Q: What does HSE06 give for TaNbMoAl9 in No. 42?
A: The N(E) within ~0.4 eV of E_F is 0.252 states/eV per atom.

Task: estimate the r2SCAN result for Y4InSe3 in No. 139.
Answer: N(E) within ~0.2 eV of E_F 0.267 states/eV per atom

Q: What does r2SCAN give for a neutral Rh vacancy in LaRhGa6 in P4/mmm (32-atom cell)?
A: The average displacement of first-nearest-neighbor atoms away from the defect site is -0.070 angstrom and the largest host-atom relaxation distance is 0.070 angstrom.

Task: estimate the PBEsol+DMFT result for the (001) surface plane of YNiO3 in No. 62 (film thickness 7.7 Å).
Answer: maximum PM-phase persistent d-shell moment 0.946 μ_B and largest instantaneous d-shell magnetic moment 1.405 μ_B

Task: estimate the HSE06 result for a Pt-for-As substitution in luzonite Cu3AsS4 (1 of 4 replaced).
Answer: N(E) within ~0.4 eV of E_F 0.107 states/eV per atom

Task: estimate the PBEsol result for a Se-for-N substitution (site 2 of 2) in β-Ta2N (1 of 9 replaced).
Answer: ΔE_sub 5.51 eV

Task: estimate the r2SCAN result for a neutral Ag vacancy (site 2 of 3) in Ag3Cu in P4/nmm (32-atom cell).
Answer: N(E) within ~0.4 eV of E_F 0.278 states/eV per atom

Task: estimate the HISS result for Ca2Ag4ZnGa3 in C222.
Answer: N(E) within ~0.4 eV of E_F 0.373 states/eV per atom

Q: What does HSE06 give for Cs2UI5Br in No. 107?
A: The computed E_gap is 2.65 eV.

Task: estimate the LDA result for a 2D sheet of ScSe5 in No. 63 (2 monolayers) (remark: doubtful).
Answer: N(E) within ~0.2 eV of E_F 0.350 states/eV per atom

Q: What does PBEsol+DMFT give for N substituting for B in Mn2AlB2 MAB phase in Cmmm (1 in 10)?
A: The maximum PM-phase persistent d-shell moment is 1.554 μ_B and the largest instantaneous d-shell magnetic moment is 2.448 μ_B.

Q: What does HSE06 give for the (100) surface plane of SrInAlTe4 in No. 125 (film thickness 12.4 Å)?
A: The E_vac − E_VBM is 6.03 eV.

Q: What does MACE-MPA-0 (machine-learned potential) give for a neutral In monovacancy in InHS in No. 2 (24-atom supercell, elemental reference states) (remark: doubtful: it includes the strain energy of another functional's geometry)?
A: The E_f is 1.88 eV.

Task: estimate the HSE06 result for Mg2Zr4In9Pb in No. 1 (long dopant–dopant distance).
Answer: N(E) within ~0.4 eV of E_F 0.405 states/eV per atom

Task: estimate the LDA result for the (010) surface of Sc2CoSiGe in C2/m (5.9 Å film).
Answer: computed E_gap 0.00 eV

Task: estimate the LDA result for the (001) surface plane of HfVO4 in No. 47 (film thickness 10.0 Å) (remark: doubtful: it includes the strain energy of another functional's geometry).
Answer: surface energy γ 0.99 J/m2

Q: What does HSE06+D3(BJ) give for a 2D sheet of V2Sn3S10 in No. 12 (1 layer thick) (remark: doubtful: it includes the strain energy of another functional's geometry)?
A: The formation energy from the elements is -0.65 eV per atom.

Task: estimate the HISS+SOC result for the (11-20) surface of Zn5S2SeTe2 in R3m (4.0 Å film) (remark: doubtful: it includes the strain energy of another functional's geometry).
Answer: surface energy γ 0.22 J/m2

Q: What does r²SCAN+SOC give for Pt3Sn4 in No. 12?
A: The N(E) within ~0.2 eV of E_F is 0.303 states/eV per atom.

Q: What does LDA give for the (100) surface plane of ordered Mg0.5Zn0.5O in No. 129 (film thickness 6.0 Å)?
A: The E_vac − E_CBM is 4.39 eV.

Q: What does r2SCAN give for the (001) surface of Mg2Au3Ag4 in C2/m (8.1 Å film)?
A: The electron work function is 4.63 eV.

Task: estimate the r2SCAN result for CaCO3 in No. 2.
Answer: cell volume per atom 12.0 A^3/atom
Experiment gives it a volume of 12.03 Å³/atom (295 K, diffraction).

Q: What does r2SCAN give for a Mn-for-Co substitution (site 2 of 3) in CoFe in No. 164 (1 of 18 replaced)?
A: The N(E) within ~0.4 eV of E_F is 0.422 states/eV per atom, the near-E_F spin polarization is -42.45 %, the total spin moment m_s of the cell is 85.81 μ_B and the largest on-site spin moment is 3.366 μ_B.

Task: estimate the HSE06 result for the (110) surface of BeCu in Pm-3m (3.8 Å film) (remark: doubtful: it includes the strain energy of another functional's geometry).
Answer: surface energy γ 1.77 J/m2

Task: estimate the PBEsol result for a Tl-for-In substitution in YInO3 in No. 185 (1 of 6 replaced).
Answer: ΔE_sub 2.31 eV

Task: estimate the MACE-MPA-0 (machine-learned potential) result for the neutral O self-interstitial in Pb2AlTaO6 in No. 225 (30-atom supercell, elemental reference states).
Answer: E_f 1.69 eV

Q: What does r2SCAN give for a Pb-for-Al substitution in Cr3Si-type Mo3Al (1 of 8 replaced)?
A: The cell length a is 4.974 angstrom, the average distance from the dopant site to its 12 nearest neighbors is 2.851 angstrom and the relative change in volume per atom is 1.744 %.

Q: What does sX-LDA give for SrZn2Sb2O8 in No. 147?
A: The computed E_gap is 3.41 eV.

Q: What does HISS give for the (100) surface of RbNa2NiO2 in I4/mmm (9.3 Å film)?
A: The computed E_gap is 2.12 eV.

Q: What does r2SCAN give for Br substituting for I (2-fold site) in Cd3SbClI2 in Pm (1 in 8)?
A: The ΔE_sub is -0.36 eV.

Q: What does r2SCAN give for CdZn2SeTe2 in No. 119?
A: The formation energy from the elements is -0.62 eV per atom.

Task: estimate the BEEF-vdW result for PtAuAg2 in No. 166.
Answer: computed E_gap 0.00 eV